First-principles data

Q: What does HISS give for neutral V_Nb in Ti2NbB4 in Immm (35 atoms per supercell)?
A: The density of states within about 0.4 eV of the Fermi energy is 0.250 states/eV per atom.

Task: estimate the r2SCAN+SOC result for Hf_Y (next to 6 S) in Y3SeS2 in P-3m1 (1 out of 12).
Answer: density of states within about 0.4 eV of the Fermi energy 0.478 states/eV per atom

Q: What does rev-vdW-DF2 give for S_Te in TaW3Se7Te in P3m1 (1 out of 4)?
A: The density of states within about 0.4 eV of the Fermi energy is 0.211 states/eV per atom.

Q: What does rVV10 give for Ga_Mn in manganese ditelluride (MnTe2) in P-3m1 (1 out of 9)?
A: The density of states within about 0.4 eV of the Fermi energy is 0.607 states/eV per atom, the spin polarisation near the Fermi level is 2.75 %, the net spin magnetisation per cell is 23.21 Bohr magnetons and the largest single-site spin moment (m_max) is 3.248 Bohr magnetons.

Q: What does HSE give for SrMnZrN3 in P21/m?
A: The density of states within about 0.4 eV of the Fermi energy is 0.084 states/eV per atom, the spin polarisation near the Fermi level is 32.16 % and the largest single-site spin moment (m_max) is 2.299 Bohr magnetons.

Task: estimate the GGA-PBEsol result for TaRu3B in Pm-3m.
Answer: density of states within about 0.4 eV of the Fermi energy 0.306 states/eV per atom

Task: estimate the HSE result for yttrium disilicide (YSi2) in P6/mmm.
Answer: density of states within about 0.4 eV of the Fermi energy 0.440 states/eV per atom

Q: What does GGA-PBEsol give for neutral V_O in LaIrSbO6 in P312 (27 atoms per supercell)?
A: The density of states within about 0.4 eV of the Fermi energy is 0.467 states/eV per atom, the spin polarisation near the Fermi level is -36.95 %, the net spin magnetisation per cell is 2.991 Bohr magnetons and the largest single-site spin moment (m_max) is 0.514 Bohr magnetons.

Task: estimate the LDA result for Nb_Ti in Ti2Ir6B in Fm-3m (1 out of 8).
Answer: density of states within about 0.4 eV of the Fermi energy 0.426 states/eV per atom

Task: estimate the HSE result for Zr5Ge3O in P63/mcm.
Answer: density of states within about 0.4 eV of the Fermi energy 0.345 states/eV per atom

Q: What does LDA give for Ni6In2BiSb in P-6m2?
A: The density of states within about 0.4 eV of the Fermi energy is 0.634 states/eV per atom.

Q: What does r²SCAN give for Al substituting for Ge (next to 4 Cu and 4 V) in ZrVCu2Ge4 in P4mm (1 in 16)?
A: The density of states within about 0.4 eV of the Fermi energy is 0.328 states/eV per atom.

Task: estimate the rSCAN result for GeSiC3 in Cm.
Answer: density of states within about 0.4 eV of the Fermi energy 0.126 states/eV per atom

Q: What does HSE12s give for ScPdGa4 in P21/m?
A: The density of states within about 0.4 eV of the Fermi energy is 0.226 states/eV per atom.

Experimentally, CuO (C2/c) has a shear modulus of 47 GPa (polycrystal, measured elastic data extrapolated to full density) and a Young's modulus of 125 GPa (polycrystal, measured elastic data extrapolated to full density).
Q: What does GGA-PBEsol give for cupric oxide (CuO) in P42/mmc?
A: The density of states within about 0.4 eV of the Fermi energy is 0.569 states/eV per atom, the modulus of rigidity (Hill average) is 24.18 GPa, the Hill-averaged Young's modulus is 69.16 GPa, the elastic stiffness c11 is 221.1 GPa, the elastic stiffness c12 is 89.37 GPa and the elastic stiffness c13 is 143.8 GPa.

Task: estimate the r²SCAN result for V2MoO6 in P42/mnm.
Answer: density of states within about 0.4 eV of the Fermi energy 0.629 states/eV per atom

Task: estimate the HSE result for Nb2FeB2 in P4/mbm.
Answer: density of states within about 0.4 eV of the Fermi energy 0.235 states/eV per atom, spin polarisation near the Fermi level -9.66 % and largest single-site spin moment (m_max) 2.945 Bohr magnetons

Q: What does mBEEF give for neutral v_Nb in VNbO4 in Pmma (24 atoms per supercell) (remark: doubtful: the average over energy may be far from the value at the Fermi level itself, and can even change the other way)?
A: The density of states within about 0.4 eV of the Fermi energy is 0.119 states/eV per atom.

Q: What does r2SCAN-L give for Ti2O3 in Immm?
A: The density of states within about 0.4 eV of the Fermi energy is 0.531 states/eV per atom.

Task: estimate the HSE result for Sc_Zr in ZrNbCu2Si4 in P4mm (1 out of 4).
Answer: density of states within about 0.4 eV of the Fermi energy 0.187 states/eV per atom

Q: What does LDA give for NiAgAl2 in P4/mmm?
A: The density of states within about 0.4 eV of the Fermi energy is 0.270 states/eV per atom.

Q: What does GGA-PBEsol give for TaRh2Ni in I4/mmm?
A: The density of states within about 0.4 eV of the Fermi energy is 1.003 states/eV per atom.

Task: estimate the r²SCAN result for Fe4Co3Mn in Pmmm.
Answer: density of states within about 0.4 eV of the Fermi energy 0.489 states/eV per atom, spin polarisation near the Fermi level -39.73 % and largest single-site spin moment (m_max) 3.139 Bohr magnetons

Q: What does HISS give for La2Zn3AlGe4 in P-4m2 (remark: doubtful)?
A: The density of states within about 0.4 eV of the Fermi energy is 0.275 states/eV per atom.